tetragonal ordered Sn0.25Si0.75 [P-4m2, tetragonal]
functional: SevenNet-0 (machine-learned potential)
lowest optical phonon at the zone centre (negative if imaginary): 125.2 cm⁻¹

rhombohedral ScGaSe2Te [R3m, rhombohedral]
functional: r2SCAN+rVV10
hole mass (harmonic mean over directions): 0.597 m_e

dhcp aluminium
functional: r²SCAN
remark: without LO-TO splitting
top optical phonon: 343 cm-1

alpha-tin(II) oxide, +0.5% isotropic strain within the (001) plane
functional: PBE+D3(BJ)
remark: doubtful: the gap is so narrow that the bands may be crossed or inverted
calculated band gap: 0.05 eV
lab value: unstrained SnO (P4/nmm): band gap 0.7 eV (indirect, optical absorption)

ScNbO4 [P-4m2]
functional: SevenNet-0+D3(BJ) (machine-learned potential)
remark: without LO-TO splitting
top optical phonon: 650 cm-1

hexagonal close-packed lutecium
functional: PET-OMAD-S (machine-learned potential)
lowest optical phonon at the zone centre (negative if imaginary): 65.37 cm⁻¹

tetragonal Ga3Ge2 [P4/mbm, tetragonal]
functional: GGA-PBE
density of states within about 0.2 eV of the Fermi level: 0.480 states/eV per atom

tetragonal InVO4 (indium orthovanadate) [I4_1/a, tetragonal]
functional: PBE0
calculated band gap: 3.90 eV

orthorhombic Sn2BiNbO6 [Amm2, orthorhombic]
functional: GGA-PBEsol
remark: doubtful
hole mass (harmonic mean over directions): 0.720 m_e

orthorhombic MoPtNi [Imm2, orthorhombic]
functional: GGA-PBE
volume: 14.0 Å³/atom

rhombohedral KH3F4 [R-3c, rhombohedral], +3% [1-100] uniaxial strain
functional: GGA-PBE
volume: 12.9 Å³/atom
lab value: unstrained KH3F4 (R-3c): volume 11.86 Å³/atom (diffraction)

orthorhombic VPt2Si3 [Pmc2_1, orthorhombic]
functional: LDA
density: 10.44 g/cm³
mean distance to the nearest neighbour: 2.419 Å
lattice constant a: 3.451 Å
lattice constant b: 9.006 Å
lattice constant c: 5.376 Å
mean distance from the V site to its 10 nearest neighbours: 2.577 Å

orthorhombic RbBF4 (rubidium fluoroborate) [Cmcm, orthorhombic]
functional: GGA-PBEsol
static permittivity: 4.3

YMn6Sn6 [P6/mmm]
functional: GGA-PBEsol
net moment: 0.95 μB/atom

rhombohedral SnGeSb2Se5 [R3m, rhombohedral]
functional: LDA
volume: 25.2 Å³/atom

rhombohedral ordered In0.5Ga0.5P0.5Sb0.5 [R3m, rhombohedral], +0.75% isotropic strain within the (0001) plane
functional: MACE-MPA-0 (machine-learned potential)
volume: 28.3 Å³/atom